Simulation summary

| Crystal | Symmetry | System | Functional | Result | experimental value |
|---|---|---|---|---|---|
| tetragonal Pt3Al | P4/mbm | - | DFT-r2SCAN | lattice constant a 5.482 Å; lattice constant c 7.861 Å | a = 5.465, c = 7.804 Å (GaPt3 type, powder XRD with LaB6 standard) |
| MgZnO2 | Pm | - | DFT-PBEsol | lattice constant a 5.197 Å; lattice constant b 3.005 Å; lattice constant c 7.333 Å | - |
| HfZr3CN3 | Amm2 | - | DFT-PBEsol | lattice constant a 3.229 Å; lattice constant b 6.463 Å; lattice constant c 9.150 Å | - |
| In5GaAs6 | Cm | - | DFT-r2SCAN | lattice constant a 18.59 Å; lattice constant b 4.269 Å; lattice constant c 8.545 Å; density 5.501 g/cm³; mean distance to the nearest neighbour 2.581 Å; β of the conventional cell 103.3 ° | - |
| ordered InP0.8As0.2 | R3m | Sn-on-P substitution (site 4 of 4), x_Sn = 25% | DFT-PBEsol | lattice constant a 4.208 Å; lattice constant c 53.86 Å; mean distance from the doped site to its 4 nearest neighbours 2.824 Å; change in volume per atom 6.091 % | - |
| CrGeTe2 | - | (10-10) film, about 11 Å thick (on the ordered crystal's own axes) | DFT-PBE | lattice constant a 4.162 Å; lattice constant b 6.795 Å; mean distance to the nearest neighbour 2.825 Å; height between the outermost atoms 9.795 Å | - |
| Sn4GeS5Se5 | P3m1 | Cl-on-S substitution (site 5 of 5), x_Cl = 6.67% | PBE+D3(BJ) | lattice constant a 3.712 Å; lattice constant c 29.46 Å; mean distance from the doped site to its 3 nearest neighbours 2.781 Å; change in volume per atom 0.766 % | - |
| SnGe2 | P3m1 | Mn-on-Sn substitution (site 2 of 2), 1 out of 8 | DFT-PBEsol | lattice constant a 4.165 Å; lattice constant c 10.40 Å; mean distance from the doped site to its 4 nearest neighbours 2.413 Å; change in volume per atom -2.512 % | - |
| CoPtSi2 | Pmc21 | - | DFT-r2SCAN | lattice constant a 3.381 Å; lattice constant b 5.913 Å; lattice constant c 5.275 Å; density 9.769 g/cm³; mean distance to the nearest neighbour 2.286 Å; shortest distance between two atoms 2.253 Å | - |
| ordered Ge1.5Si1.5N4 | Pm | Ga-on-Ge substitution (site 2 of 3), 1 out of 6 | DFT-r2SCAN | lattice constant a 7.800 Å; lattice constant b 2.995 Å; lattice constant c 7.894 Å; mean distance from the doped site to its 4 nearest neighbours 1.871 Å; change in volume per atom 0.956 % | - |
| Al2CS | R3m | P-on-S substitution, 1 out of 7 | DFT-PBE | lattice constant a 3.465 Å; lattice constant c 18.22 Å; mean distance from the doped site to its 4 nearest neighbours 2.338 Å; change in volume per atom 0.245 % | - |
| Lu2CoGa8 | P4/mmm | Al substituting for Ga (site 1 of 3), 12.5% Al | DFT-PBE | lattice constant a 4.188 Å; lattice constant c 11.01 Å; mean distance from the doped site to its 3 nearest neighbours 2.492 Å; change in volume per atom -0.462 % | - |
| rock-salt HfC | Fm-3m | - | DFT-PBE | lattice constant a 4.651 Å; density 12.57 g/cm³; mean distance to the nearest neighbour 2.326 Å; mean distance from C to its 6 nearest neighbours 2.326 Å | a = 4.64 Å, density 12.76 g/cm³ (cubic, theoretical density) |
| A15 Zr3Sn | - | - | DFT-r2SCAN | lattice constant a 5.635 Å | a = 5.63 Å (diffraction) |
| SnGeSi4 | P-1 | - | DFT-PBEsol | lattice constant a 6.905 Å; lattice constant b 6.911 Å; lattice constant c 6.920 Å; density 3.736 g/cm³; mean distance to the nearest neighbour 2.392 Å; mean distance from Sn to its 4 nearest neighbours 2.591 Å | - |
| PdPb2 | I4/mcm | Pt substituting for Pd, 1 in 8 | DFT-PBE | lattice constant a 7.028 Å; lattice constant c 5.931 Å; mean distance from the doped site to its 10 nearest neighbours 3.004 Å; change in volume per atom 0.088 % | - |